{"formula": "Co5 Cr1", "sg": "C2/m", "xc": "MEAM (force field)", "volume [A^3/atom]": 11.1}
{"formula": "Sc4Ga2Ge3O15", "sg": "Cc", "xc": "DFT-r2SCAN", "volume [A^3/atom]": 12.1}
{"formula": "Cu1 O1 Sc3", "sg": "Cmcm", "xc": "DFT-r2SCAN", "volume [A^3/atom]": 16.1}
{"formula": "barium yttrium oxide", "sg": "Fd-3m", "xc": "DFT-PBEsol", "volume [A^3/atom]": 17.2}
{"formula": "Pb1 Sn1 Te2", "sg": "R3m", "xc": "DFT-r2SCAN", "volume [A^3/atom]": 35.3}
{"formula": "CsK2AsO4", "sg": "I-42m", "xc": "DFT-r2SCAN", "volume [A^3/atom]": 20.1}
{"formula": "As3 Ba8 H4 Sb1", "sg": "I4mm", "xc": "DFT-r2SCAN", "volume [A^3/atom]": 29.7}
{"formula": "Ba1 O32 Pb1 Ta15", "sg": "R3", "xc": "MACE-MPA-0 (machine-learned potential)", "volume [A^3/atom]": 13.0}
{"formula": "Hf1 In1 Ti6", "sg": "Amm2", "xc": "PET-OMat-S (machine-learned potential)", "volume [A^3/atom]": 18.5}
{"formula": "Ga1 Ru4 Ti5", "sg": "P4/mmm", "xc": "r2SCAN+SOC", "volume [A^3/atom]": 14.6}
{"formula": "Ni3 Ru4", "sg": "C2/m", "xc": "DFT-PBEsol", "volume [A^3/atom]": 12.1}
{"formula": "In2Te", "sg": "P-3m1", "xc": "DFT (LDA)", "volume [A^3/atom]": 28.0}
{"formula": "Co1 Ir2 Mo1", "sg": "I4/mmm", "xc": "DFT-r2SCAN", "volume [A^3/atom]": 13.8}
{"formula": "Sr4SbAsBr2", "sg": "I-4m2", "xc": "DFT-HSE06", "volume [A^3/atom]": 35.0}
{"formula": "Al1 Ga1 Mg1 S3 Se1", "sg": "Cm", "xc": "MACE-MPA-0 (machine-learned potential)", "volume [A^3/atom]": 23.6}
{"formula": "Cu2 Nb1 Zr3", "sg": "P4/mmm", "xc": "r2SCAN+D3(BJ)-ATM", "volume [A^3/atom]": 18.2}
{"formula": "Ca2 O1 S3 Sr2", "sg": "Imm2", "xc": "DFT-r2SCAN", "volume [A^3/atom]": 23.2}
{"formula": "Cd1 Se1 Te4 Zn4", "sg": "Imm2", "xc": "PET-OMat-S (machine-learned potential)", "volume [A^3/atom]": 29.6}
{"formula": "ordered Cd0.5Hg0.5O", "sg": "R-3m", "xc": "SOGGA", "volume [A^3/atom]": 16.3, "observed": "Cd0.5Hg0.5O (C2/m): volume 15.04 Å³/atom (diffraction)"}
{"formula": "In3 Zr2", "sg": "P4/m", "xc": "DFT-PBEsol", "volume [A^3/atom]": 21.5}
{"formula": "La1 Mo2 N6 Y1", "sg": "Pm", "xc": "DFT-HSE06", "volume [A^3/atom]": 16.0}
{"formula": "MoW3Pt8", "sg": "C2/m", "xc": "PET-OMAD-S (machine-learned potential)", "volume [A^3/atom]": 14.9}
{"formula": "RaCd2P2", "sg": "P-3m1", "xc": "DFT-PBEsol", "volume [A^3/atom]": 25.7}
{"formula": "Zr4O4Te3S", "sg": "I4mm", "xc": "r2SCAN+D3(BJ)", "volume [A^3/atom]": 19.0}
{"formula": "Zr2Co3Si4", "sg": "Cmce", "xc": "PET-OMat-S (machine-learned potential)", "volume [A^3/atom]": 13.5}
{"formula": "Al1 Ni2 Pt6", "sg": "C2/m", "xc": "PET-OMat-S (machine-learned potential)", "volume [A^3/atom]": 14.4}
{"formula": "Ca1 Li2 Mg2 N6 Si2 Sr1", "sg": "C2", "xc": "PET-MAD-S 1.6 (machine-learned potential)", "volume [A^3/atom]": 12.0}
{"formula": "Ge1 Zr2", "sg": "I4/mmm", "xc": "r2SCAN+rVV10", "volume [A^3/atom]": 19.8}
{"formula": "Bi2 Rh2 Y1", "sg": "Pmmn", "xc": "DFT-PBEsol", "volume [A^3/atom]": 21.9}
{"formula": "RuCo2Cu2Al5", "sg": "Amm2", "xc": "HSE12s", "remark": "doubtful", "volume [A^3/atom]": 13.0}
{"formula": "C2 Zr3", "sg": "Immm", "xc": "DFT-r2SCAN", "volume [A^3/atom]": 15.7}
{"formula": "Au2 Ga4 Mn1 Re1", "sg": "C2/m", "xc": "DFT-PBEsol", "volume [A^3/atom]": 15.6}